Within PBEsol+D3, a neutral vacant nitrogen site (next to 1 Ga and 3 In) in trigonal GaInN2 [P3m1] (36-atom supercell) is found to have a calculated largest eigenvalue gap in the neighborhood of the Fermi level of 1.145 eV and a calculated energy gap between occupied and unoccupied states of 0.000 eV. Measurements on In0.5Ga0.5N (alloy, wurtzite, P63mc) find a band gap of 1.75 eV (film, 295 K, optical absorption).
Within DFT (r2SCAN), oxygen-site nitrogen (site 2 of 2) in rhombohedral Al3ScO6 [R3] (dopant: N, 16.7%) is found to have a calculated largest eigenvalue gap in the neighborhood of the Fermi level of 3.103 eV and a calculated energy gap between occupied and unoccupied states of 1.243 eV.
A neutral vacant cadmium site in orthorhombic CdP2 (24-atom supercell) was studied in DFT (PBE) (remark: doubtful: the moment doesn't fit the electron count, so bands are partly filled on this k-mesh), where its calculated largest eigenvalue gap in the neighborhood of the Fermi level equals 1.182 eV and its calculated energy gap between occupied and unoccupied states equals 0.000 eV. Measurements on undoped CdP2 (phase not stated) find a band gap of 2.02 eV.
Hf2ZrS2Se4 [P3m1] was studied in r2SCAN+D3(BJ), where its calculated largest eigenvalue gap in the neighborhood of the Fermi level equals 0.663 eV and its calculated energy gap between occupied and unoccupied states equals 0.663 eV.